First-principles data

r2SCAN meta-GGA predicts that PuZn3As3 (R-3) has an As quadrupolar coupling magnitude of 34.8 MHz and a maximum arsenic nuclear quadrupole resonance (NQR) frequency of 18.7 MHz. HSE06 hybrid DFT predicts that AmZnPO (R-3m) has a theoretical lowest direct bandgap of 0.52 eV. r2SCAN meta-GGA gives tetragonal CdAlRhS₄ (P4₁22) an energy above the ground-state hull of 0.0 meV atom⁻¹, a cohesive energy per atom of 4.07 eV per atom and a volumetric mass density of 4.60 g/cm3. r2SCAN+rVV10 gives Cs2ThBr4F2 (C2/m) an energy above the ground-state hull of 66 meV atom⁻¹, a cohesive energy per atom of 4.41 eV per atom, a volumetric mass density of 4.74 g/cm3 and a heat of formation with spin-orbit effects included of -2.678 eV per atom. r2SCAN meta-GGA predicts that hexagonal Ca₃Ag₃Au₂ (P6̄2m) has a per-atom electron population of the occupied Ag(4d) states of 9.9, a centre of gravity of the occupied Ag 4d states with respect to the Fermi energy of -4.90 eV, a per-atom electron population of the occupied Au(5d) states of 9.8 and a centre of gravity of the occupied Au 5d states with respect to the Fermi energy of -4.90 eV. r2SCAN+rVV10 predicts that triclinic C₂₄H₁₈Cl₄N₂O₈ (P1̄) has an elastic tensor component C24 of -7.4 GPa, an elastic tensor component C25 of 0.2 GPa, an elastic tensor component C26 of -9.1 GPa, an elastic tensor component C34 of -3.4 GPa, an elastic tensor component C35 of -10.6 GPa and an elastic tensor component C36 of 2.9 GPa. r2SCAN meta-GGA predicts that Ag2AuSiS4 (I-42m) has an ε_2 at 3 eV excluding the intraband (Drude) term of 3.6 and an ε_2 at 5 eV excluding the intraband (Drude) term of 6.6. r2SCAN meta-GGA predicts that hexagonal YCo₄Al (P6̄m2) has a Drude plasma frequency of 4.24 eV, a r.m.s. Fermi speed of 4.10 ×10⁵ m/s, a resistivity–mean free path product (ρλ) of 13.3 ×10⁻¹⁶ Ω m², a minimum plasma frequency of 3.80 eV, a largest intraband plasma frequency of 4.99 eV and a product of bulk resistivity and mean free path (ρ_0λ) along the optimal axis of 12.6 ×10⁻¹⁶ Ω m². r2SCAN meta-GGA gives Sr2AgZn3 (Fmmm) an ε_2 at 0.5 eV excluding the intraband (Drude) term of 71, an ε_2 at 0.75 eV excluding the intraband (Drude) term of 23, an ε_2 at 1 eV excluding the intraband (Drude) term of 14, an ε_2 at 1.25 eV excluding the intraband (Drude) term of 18, an ε_2 at 1.5 eV excluding the intraband (Drude) term of 17 and an ε_2 at 2 eV excluding the intraband (Drude) term of 7.3. r2SCAN+rVV10 gives CsPrHgSe3 (Cmcm) an atomic volume of 32.5 Å3/atom. When it is measured, the volume is 31.99 Å³/atom (153 K, diffraction). r2SCAN meta-GGA predicts that tetragonal CaPdAlGe₂ (I4̄m2) has a mean atoms-in-molecules (AIM) charge on Ca of 1.39 e, a mean atoms-in-molecules (AIM) charge on Pd of -0.81 e, a mean atoms-in-molecules (AIM) charge on Al of 1.76 e and a mean atoms-in-molecules (AIM) charge on Ge of -1.17 e. r2SCAN meta-GGA gives NbRh7 (Fm-3m) a compression modulus of 275 GPa.